Calculated properties

[DD-RSH-CAM, as a correction to r2SCAN+rVV10] CaZn2As2(10-11) (space group P-3m1, No. 164) (remark: about 0.4 eV more on a face of like energy): ionisation energy by DD-RSH-CAM = 4.02 eV, electron affinity by DD-RSH-CAM = 2.70 eV
[HSE] Ca3Si2O6(OH)2·2H2O (space group Cc, No. 9): calculated least direct gap = 6.70 eV
[HSE] Pb7ZnTi8O24 (space group Pm-3m, No. 221): magnetic moment = 0.00 μB per atom
[a search for surface states (r2SCAN)] pyrochlore calcium pyroantimonate (remark: may differ on a face or cut of like energy): calculated semilocal surface band gap = 0.00 eV
[r²SCAN] VMnFe4Si2(11-20) (space group R-3m, No. 166): surface energy = 2.54 J/m²
[HSE06+D3] Sn3S4 (space group C2/m, No. 12), neutral S vacancy: change of the net moment by a vacancy = 0.00 μB
[r2SCAN0] ordered Hf0.875Ti0.125O2 (space group F-43m, No. 216), no spin: density = 10.03 g/cm³
[r²SCAN] La2Ni2Ag(010) (space group Cmmm, No. 65), no spin: work function = 3.49 eV
[r²SCAN] NaAlSiO4 (space group P2_13, No. 198): volume = 14.1 Å³ per atom; vs experiment: volume = 14.30 Å³/atom (diffraction)
[HSE] RbSbSe2 (space group C2/c, No. 15): calculated band gap = 2.03 eV
[HSE] HfMoO5 (space group C2/c, No. 15): magnetic moment = 0.00 μB per atom
[HSE] ordered Ge0.5Si0.5O2 (space group Cmmm, No. 65): calculated least direct gap = 5.29 eV, calculated band gap with spin-orbit coupling = 5.29 eV